First-principles data

1. ordered Sn0.5Ge0.5Se2 (C2/m, no. 12): r²SCAN (remark: doubtful: the gap is so narrow that the bands may be inverted) me* 0.27 m₀
2. GaAl3PAs3 (Pm): PBE0 calculated energy band gap 2.84 eV
3. lonsdaleite (C) (P63/mmc, no. 194), (0001) face, H-terminated 12.5 Å slab: HSE06@PBE calculated min. direct gap 3.018 eV [experiment: bulk C (diamond, Fd-3m): smallest direct gap = 7.4 eV (300 K)]
4. SeTeV (P3m1, no. 156), two-dimensional structure, thickness of 2 layers: PBE+D3(BJ) DOS near EF (about ±0.2 eV) 0.544 states/eV per atom, spin polarisation of the electronic states near the Fermi level -4.62 %, largest local spin magnetic moment μ_spin 0.807 μ_B
5. Cd2HgSe3 (P3m1), neutral Cd vacancy (site 2 of 2), 24-atom cell: HSE (remark: doubtful: the moment doesn't fit the electron count, so bands are partly filled on this k-mesh) calculated widest band gap in the vicinity of the Fermi level 0.858 eV, calculated ε(lowest unoccupied) − ε(highest occupied) 0.000 eV, total magnetization of the cell 0.500 μ_B, largest local spin magnetic moment μ_spin 0.169 μ_B
6. cubic BSb: GGA-PBE cell volume per atom 18.3 Å³ per atom
7. CGeSi2 (Cm, no. 8), V_C[0] center (site 1 of 3), supercell of 36 atoms: LDA DOS near EF (about ±0.4 eV) 0.140 states/eV per atom
8. OZr3 (P6322, no. 182): LDA DOS near EF (about ±0.4 eV) 0.700 states/eV per atom
9. CuSn4(110) slab (Ccce, no. 68), 8.5 Å thick layer: GGA-PBEsol (remark: doubtful: it includes the strain energy of another functional's geometry) surface energy γ 0.61 J m-2
10. WGeSi (I4mm), In substituting for Si, 1 in 9: GGA-PBEsol unit-cell parameter a 3.277 Å, cell parameter along the c axis 8.094 Å, average of the 10 shortest interatomic distances from the doping site 2.739 Å, volumetric strain based on volume per atom 2.222 %
11. Ag6InSn (P4/mmm), As substituting for Sn, 1 in 4: GGA-PBEsol DOS near EF (about ±0.4 eV) 0.287 states/eV per atom
12. vacancy-ordered double perovskite Cl6PdRb2(111) slab, 11.4 Å thick layer: PET-OMAD-S (machine-learned potential) surface energy γ 0.07 J m-2
13. α-Al2O3: HSE06@PBE calculated energy band gap 7.69 eV [experiment: band gap = 9.0 eV (sapphire, 300 K)]
14. AlGaInP3 (P3m1, no. 156), Zn_Al center (site 1 of 2), 1 out of 6: GGA-PBEsol unit-cell parameter a 3.941 Å, cell parameter along the c axis 19.45 Å, average of the 4 shortest interatomic distances from the doping site 2.366 Å, volumetric strain based on volume per atom -0.451 %
15. B8LuY (Pmc21, no. 26): LDA (remark: doubtful: it includes the strain energy of another functional's geometry) E_f -0.60 eV atom⁻¹
16. ordered Sn0.8Ge0.2Se0.2Te0.8 (R3m, no. 160): GGA-PBE E_f -0.27 eV atom⁻¹
17. ordered Hf0.5Ti0.5Si (Pmn21, no. 31), Ge_Si center (next to 3 Hf, 2 Si and 4 Ti), 1 out of 16: PET-MAD-S 1.6 (machine-learned potential) ΔE_sub 0.37 eV
18. sulvanite (Cu3S4V): LAK cell volume per atom 20.6 Å³ per atom [experiment: volume = 19.59 Å³/atom (diffraction)]
19. Bi3Pt4Sb5 (R3, no. 146): SCAN DOS near EF (about ±0.4 eV) 0.206 states/eV per atom
20. ordered CdS0.5Se0.5(11-20) slab (R-3m, no. 166), 7.8 Å thick layer: PET-OMat-S (machine-learned potential) surface energy γ 0.42 J m-2
21. TaMo2 (Fmmm): r²SCAN DOS near EF (about ±0.2 eV) 0.495 states/eV per atom, Fermi velocity averaged over the Fermi surface 7.766 10⁵ m/s
22. orthorhombic GeNi(010) slab, 5.2 Å thick layer: LDA DOS near EF (about ±0.4 eV) 0.518 states/eV per atom
23. MgTe(001) slab (Fm-3m, no. 225), 11.9 Å thick layer: LDA (remark: doubtful: it includes the strain energy of another functional's geometry) surface energy γ 0.41 J m-2
24. ordered Sc0.6In0.4N (Immm, no. 71): r2SCAN+rVV10 (remark: doubtful: it includes the strain energy of another functional's geometry) E_f -1.34 eV atom⁻¹
25. Co2O4Si (I41/amd, no. 141): AM05 DOS near EF (about ±0.4 eV) 0.584 states/eV per atom, spin polarisation of the electronic states near the Fermi level -98.83 %, largest local spin magnetic moment μ_spin 2.576 μ_B [experiment: Co2O4Si (orthorhombic, Pnma): ordered moment = 3.3 μB (for Co, 4.2 K)]
26. BiCuOTe (P4/nmm, no. 129), V_O[0] center, relative to the pure elements, supercell of 32 atoms: MACE-MPA-0 (machine-learned potential) (remark: doubtful) ΔEf 3.09 eV
27. NiRu (P4/mmm), (110) surface, 10.9 Å film: AM05 work function 4.67 eV
28. InLi4Na2Sb (R-3m, no. 166): MACE-MPA-0 (machine-learned potential) lowest zone-center optical phonon frequency (negative if imaginary) 62.47 cm-1
29. Ga3Al2P5 (R3m), (11-20) surface, 3.9 Å film: optB88-vdW calculated energy band gap 2.08 eV
30. ordered Hf0.25Zr0.75N (P-6m2, no. 187), C_N center (next to 3 Hf and 3 Zr), 1 out of 16: SevenNet-0 (machine-learned potential) ΔE_sub 1.66 eV
31. La2Zn17 (R-3m, no. 166), Hf_La center, 1 out of 4: r²SCAN DOS near EF (about ±0.4 eV) 0.232 states/eV per atom
32. HfPtGe2 (Pmn21): GGA-PBEsol (remark: doubtful: it includes the strain energy of another functional's geometry) E_f -0.53 eV atom⁻¹